According to r²SCAN, Mo3 Pd13 in No. 38 has a calculated E_gap of 0.0 eV. According to r²SCAN, Ca7 Ge3 N2 in No. 139 has a calculated E_gap of 0.0 eV. According to HSE06+D3, Bi2 Sb2 Se3 Te3 in No. 160 has a calculated E_gap of 0.4 eV. According to HSE06, Cd1 S4 Sn1 Tl2 in No. 121 has a calculated E_gap of 1.4 eV. According to G0W0 with spin-orbit coupling, Bi2 O6 Sr1 in No. 162 has a calculated E_gap of 3.1 eV. In experiments on it, the optical gap is 2.0 eV (diffuse reflectance). At the HSE06 level, Cu1 Se3 Tl1 Zr1 in No. 63 shows a calculated E_gap of 1.1 eV. According to DD-r2SCANH with spin-orbit coupling, Ag2 Cs2 S4 Ti1 in No. 132 has a calculated E_gap of 3.1 eV. In the lab, Ag2 Cs2 S4 Ti1 (P42/mcm) shows a band gap of 2.44 eV (optical absorption). At the HSE06 level, Yb(NO3)3 in P21/c shows a calculated E_gap of 4.0 eV. At the HSE06 level, β-rubidium oxalate shows a calculated E_gap of 4.7 eV. At the HSE06 level, double perovskite Ba2YSbO6 in No. 225 shows a calculated E_gap of 5.7 eV. According to r2SCAN+rVV10, 1T-TiTe2 in P-3m1 has a calculated E_gap of 0.0 eV. In the lab, it shows a band gap of 0 eV (metallic, no gap). At the DD-RSH-CAM with spin-orbit coupling level, Ca1 F7 Hf1 Tl1 in No. 63 shows a calculated E_gap of 8.5 eV. At the r²SCAN level, Sn1 Ta8 in No. 71 shows a calculated E_gap of 0.0 eV. At the HSE06 level, ordered chalcopyrite zinc tin phosphide shows a calculated E_gap of 1.7 eV. Measurements on it find a band gap of 1.45 eV (chalcopyrite). According to r²SCAN, Hf6 N1 Zn6 in No. 227 has a calculated E_gap of 0.0 eV. According to r2SCANh, ZrCuSiAs-type LaMnAsO in No. 129 has a calculated E_gap of 1.8 eV. As measured, LaMnAsO (P4/nmm) has a band gap of 1.0 eV (approximate). According to HSE06, Mg7GeSb8F40 in P1 has a calculated E_gap of 5.4 eV. At the HSE06 level, Ba3Sc2F12 in P4/mbm shows a calculated E_gap of 8.6 eV. At the HSE06 level, I6 Li2 Te1 in No. 148 shows a calculated E_gap of 2.6 eV. At the HSE06 level, Ge3 S2 Te1 in No. 12 shows a calculated E_gap of 0.0 eV. According to r2SCAN+rVV10, Cd7 Sb32 Sn16 W1 Zn8 in No. 81 has a calculated E_gap of 0.1 eV. At the DD-r2SCANH with spin-orbit coupling level, defect chalcopyrite zinc thiogallate in No. 82 shows a calculated E_gap of 4.1 eV. According to HSE06, Ba1 Eu1 Hf1 O6 Zr1 in No. 216 has a calculated E_gap of 2.8 eV. At the GW (G0W0 from r2SCAN) level, La3GaO6 in Cmc21 (start: r²SCAN) shows a calculated E_gap of 6.1 eV. According to GW (G0W0 from HSE06), Ag2 O6 Te1 Zr1 in No. 148 (start: HSE06) has a calculated E_gap of 4.2 eV. At the HSE06 level, N-phase sodium niobate shows a calculated E_gap of 4.4 eV. When NaNbO3 (orthorhombic perovskite, Pbcm) is measured, the band gap is 3.45 eV. At the HSE06 level, C2N2 in Pa-3 shows a calculated E_gap of 6.4 eV. At the HSE06 with spin-orbit coupling level, Cu2 Se3 Ti1 in No. 12 shows a calculated E_gap of 0.8 eV. According to HSE06, Cu12 O16 P3 Rh1 in No. 1 has a calculated E_gap of 0.0 eV. At the r²SCAN level, Cd1 S5 Zn4 in No. 36 shows a calculated E_gap of 2.5 eV. Experiment gives Cd1 S5 Zn4 (alloy, F-43m) a band gap of 3.25 eV (film, 190 nm, optical absorption). According to r²SCAN, C36 Fe1 Si35 in No. 156 has a calculated E_gap of 0.0 eV. According to r2SCANh, Ba7 O24 Sr1 Zn16 in No. 69 has a calculated E_gap of 2.9 eV.